| compound | symmetry | system | functional | remark | result | experiment |
|---|---|---|---|---|---|---|
| tetragonal CaMgSbH | P4/nmm | - | DFT (PBEsol) | doubtful: the gap is so narrow that the bands may be crossed or inverted | calculated minimum vertical band gap 1.060 eV | - |
| rutile germania | P4$_2$/mnm | shear strain of +3.6% between the [001] and [100] directions | HSE06 hybrid DFT | - | calculated minimum vertical band gap 3.810 eV; strain energy per atom 5.925 meV atom⁻¹; τ 5.678 GPa | unstrained GeO2 (rutile, P42/mnm): band gap = 4.68 eV |
| monoclinic calcium zinc phosphide CaZnP | C2/m | uniaxial [010] strain of +1% | DFT-LDA | - | calculated minimum vertical band gap 0.684 eV | - |
| monoclinic Cd$_3$NCl$_2$I | Pm | - | HSE06 hybrid DFT | - | calculated minimum vertical band gap 1.962 eV | - |
| Ca6SeTe3S2 | C2 | - | r2SCAN meta-GGA | - | calculated minimum vertical band gap 2.428 eV | - |
| orthorhombic indium aluminum phosphide InAl$_6$P$_7$ | Imm2 | using the InGa$_6$P$_7$ cell parameters | HSE06 hybrid DFT | - | calculated minimum vertical band gap 2.019 eV | - |
| Ba2HfSe4 | I4/mmm | - | MVS | - | calculated minimum vertical band gap 1.316 eV | - |
| Mg2LaNbO6 | R3 | - | B1WC | - | calculated minimum vertical band gap 5.146 eV | - |
| SrBi2In2O7 | R32 | - | DFT (PBEsol) | - | calculated minimum vertical band gap 2.925 eV | - |
| AgCd2InS4 | I-42m | on the lattice of AgZn2InS4 | HSE06 hybrid DFT | - | calculated minimum vertical band gap 2.043 eV | - |
| trigonal indium aluminum gallium antimonide In$_3$Al$_2$GaSb$_6$ | P31m | +0.75% isotropic strain within the (0001) plane | PBE0-1/3 | - | calculated minimum vertical band gap 1.859 eV; strain energy per atom 1.306 meV atom⁻¹; mean in-plane stress σ$_∥$ (positive = tensile) 0.869 GPa | - |
| BaZnTe2O7 | #40 | biaxially strained by -3% in the (001) plane | AK13 | - | calculated minimum vertical band gap 2.670 eV | - |
| monoclinic Cs$_2$OsO$_2$F$_4$ | C2/m | uniaxial [001] strain of -2.4% | OFR2 | - | calculated minimum vertical band gap 1.289 eV | - |
| tetragonal ordered Cd$_{0.2}$Zn$_{0.8}$O | I$\bar{4}$m2 | - | r2SCAN0 | - | calculated minimum vertical band gap 2.899 eV | - |
| tetragonal scheelite lutetium niobate | - | - | r2SCAN meta-GGA | - | calculated minimum vertical band gap 4.284 eV | - |
| cubic Ba$_2$SrSeO$_6$ | Fm$\bar{3}$m | using the Ba$_2$CaSeO$_6$ cell parameters | DFT-LDA | - | calculated minimum vertical band gap 3.512 eV | - |
| rhombohedral thorium osmium hydride ThOsH$_6$ | R$\bar{3}$m | P = 2 GPa | PBEsol+SOC | - | calculated minimum vertical band gap 2.316 eV | - |
| tetragonal lithium beryllium tin sulfide Li$_2$BeSnS$_4$ | I$\bar{4}$ | using the Li$_2$BeSnSe$_4$ cell parameters | rMGGAC | - | calculated minimum vertical band gap 3.248 eV | - |
| rhombohedral Pb$_3$Sn$_2$S$_2$Se$_3$ | R3m | -1% isotropic strain within the (11$\bar{2}$0) plane | HSE06 hybrid DFT | - | calculated minimum vertical band gap 0.283 eV; strain energy per atom 1.093 meV atom⁻¹; mean in-plane stress σ$_∥$ (positive = tensile) -0.732 GPa | - |
| weberite-type La3TaO7 | Cmcm | -0.5% uniaxial strain along [100] | N12 | - | calculated minimum vertical band gap 3.674 eV | unstrained La3TaO7 (orthorhombic weberite, Cmcm): band gap = 4.6 eV |
| Cs2NaAlF6 | Fm-3m | - | DFT-LDA | - | calculated minimum vertical band gap 6.735 eV | - |
| orthorhombic LaGeN$_2$F | Cmcm | uniaxial [100] strain of -2.4% | DFT (PBEsol) | - | calculated minimum vertical band gap 1.374 eV | - |
| SrHfO3 | R-3c | - | DD-RSH-CAM | - | calculated minimum vertical band gap 7.037 eV | SrHfO3 (Pnma): band gap = 6.1 eV (film, spectroscopic ellipsometry) |
| monoclinic silver aluminum gallium oxide Ag$_3$AlGa$_2$O$_6$ | C2/m | uniaxial [001] strain of +2% | HSE06 hybrid DFT | - | calculated minimum vertical band gap 2.472 eV | - |